First-principles data

Cl2 S1 Sn1 Zn1 (Cmcm), -1.6% uniaxial deformation along [001] by r²SCAN+rVV10 → lattice constant a 3.834 Å, lattice constant b 12.92 Å, lattice constant c 8.973 Å, density 4.289 g/cm³, mean distance to the nearest neighbour 2.511 Å, shortest distance from Sn to its first shell of neighbours 2.639 Å
Br4 Pb1 Tl2 (C2/m) by DD-r²SCANH → calculated band gap 3.7 eV
Pt4Fe4Ga (I4/mmm) by PBEsol → density of states within about 0.2 eV of the Fermi level 0.924 states/eV per atom, spin polarisation near the Fermi level -57.36 %, shear modulus (Hill average) 72.94 GPa, Young's modulus (Hill average) 196.8 GPa, elastic constant C11 341.1 GPa, elastic constant C12 135.9 GPa
delta-GaSe (P63mc), -2.4% uniaxial strain along [1-100] by HSE06+D3 → volume 25 Å³/atom; vs measured: unstrained GaSe (P63mc): volume 24.41 Å³/atom (diffraction)
Cu6 Ni1 (R-3) by rMS-RPBEl → density of states within about 0.2 eV of the Fermi level 0.381 states/eV per atom
In2 S1 Sn1 (I-42d), (001) biaxial strain, ε = +4.5% by GAM → energy relative to the unstrained cell 15.69 meV/atom, mean in-plane stress, positive in tension 1.546 GPa
Fe2Pd3Ni3 (Pm) by EAM (force field) (remark: without LO-TO splitting) → highest zone-center phonon frequency 270 cm-1
C4 Hf1 Si1 Ta2 (P3m1) by PBEsol → volume 13 Å³/atom
Pb4 S1 Se4 Sr1 (Immm), (100) biaxial strain, ε = -3% by HSE06 → calculated smallest direct gap 1.079 eV, energy relative to the unstrained cell 17.84 meV/atom, mean in-plane stress, positive in tension -3.286 GPa
Li3 O4 Sb1 (C2/m) by optPBE-vdW → formation energy -2.0 eV/atom
Ag1 Al1 Cd2 S4 (Aem2) by HSEsol (remark: doubtful: it includes the strain energy of another functional's geometry) → energy relative to the I-42m order 40.27 meV/atom
In3 N4 Sc1 (P-43m) by HSE06 → density 6.073 g/cm³, mean distance to the nearest neighbour 2.124 Å, lattice constant a 4.957 Å, mean distance from the In site to its 4 nearest neighbours 2.162 Å